compound & space group & system & measured & functional & formation enthalpy [eV atom⁻¹] \\
\hline
cubic bismuth oxide Bi$_2$O$_3$ & I2$_1$3 & spin-paired calculation & Bi2O3 (P21/c): formation enthalpy = -573.9 kJ/mol, or -1.19 eV/atom & r2SCAN & -1.19 \\
monoclinic thallium hafnium molybdenum oxide Tl$_8$HfMo$_6$O$_{24}$ & C2/m & - & - & r2SCAN & -1.94 \\
LiZnTaO4 & Imma & - & - & r2SCAN & -2.48 \\
hexagonal lithium barium antimonide LiBaSb & P6$_3$/mmc & - & - & r2SCAN & -1.15 \\
rhombohedral Ru-Pt compound Ru$_2$Pt & R$\bar{3}$m & - & - & r2SCAN & 0.00 \\
Fe20Ga3B6 & Fm-3m & - & - & r2SCAN & -0.14 \\
K4PtO5 & C2 & - & - & r2SCAN & -1.12 \\
PdIn & P6/mmm & - & PdIn (Pm-3m): formation enthalpy = -122.8 kJ/mol (powder, 320 K, liquid-tin solution calorimetry) & r2SCAN & -0.55 \\
monoclinic In1 O16 P4 Tl3 & P2/m & - & - & r²SCAN+rVV10 & -1.93 \\
monoclinic lutetium indium selenide Lu$_4$In$_2$Se$_7$ & P2$_1$/m & - & - & r²SCAN+rVV10 & -1.61 \\
tetragonal Mg-Nb-Ir-Zn compound MgNb$_2$Ir$_2$Zn$_3$ & I$\bar{4}$2d & - & - & r2SCAN & -0.37 \\
B4 ZnO & - & - & formation enthalpy = -348.3 kJ/mol (zincite, 298 K) & HSE06 & -1.54 \\
orthorhombic magnesium zinc sulfide MgZn$_2$S$_3$ & Cmc2$_1$ & - & - & HSE06 & -1.17 \\
monoclinic Ge1 La1 N1 O2 & C2/c & - & - & r²SCAN+rVV10 & -2.25 \\
Nb2O5 & Pnma & - & Nb2O5 (phase not stated): formation enthalpy = -1905.8 kJ/mol, or -2.8218 eV/atom & r2SCAN & -2.83 \\
Hf2O(PO4)2 & Cmce & - & - & r2SCAN & -3.12 \\
monoclinic lithium hafnium nitride Li$_7$Hf$_{14}$N$_{18}$ & C2/m & - & - & r2SCAN & -1.68 \\
Y15Ge32 & P321 & - & - & r2SCAN & -0.61 \\
TaWN2 & C2/m & - & - & r2SCAN & -0.86 \\
monoclinic Ba1 H2 S4 & P2$_1$ & - & - & rev-vdW-DF2 & -0.73 \\
hexagonal Ba-Mg-Pt compound BaMg$_2$Pt$_3$ & P6/mmm & - & - & r2SCAN & -0.81 \\
rhombohedral nickel aluminum sulfide Ni$_3$Al$_5$S & R$\bar{3}$m & - & - & r2SCAN & -0.63 \\
triclinic Hf3 La2 Mo11 O144 Y68 & P$\bar{1}$ & - & - & r2SCAN & -3.58 \\
CuAl2O4 & P4122 & - & CuAl2O4 (Fd-3m): formation enthalpy = -1823 kJ/mol (298 K) & r²SCAN+U & -2.61 \\
tetragonal As3 Ba2 La7 Se6 & I4/mmm & - & - & r2SCAN & -2.15 \\
trigonal B2 N3 Sc4 & P$\bar{3}$m1 & - & - & r2SCAN & -1.73 \\
tetragonal cesium zirconium nitride CsZr$_2$N$_3$ & I4/mmm & - & - & HSEsol & -1.36 \\
SnTa2O6 & Pnma & - & - & r2SCAN & -2.69 \\
tetragonal cesium palladium gallium germanide CsPdGa$_4$Ge$_2$ & P4/mmm & - & - & r²SCAN+rVV10 & -0.20 \\
tetragonal Na-La-In-Pb compound Na$_2$LaInPb$_4$ & I4/mmm & - & - & r²SCAN+rVV10 & -0.38 \\
orthorhombic Cs3 N8 Si2 W2 & Pmm2 & - & - & r2SCAN & -0.67 \\
monoclinic Al2 Ba1 Cl2 Ge2 Mg3 O10 & C2 & - & - & r2SCAN & -2.73 \\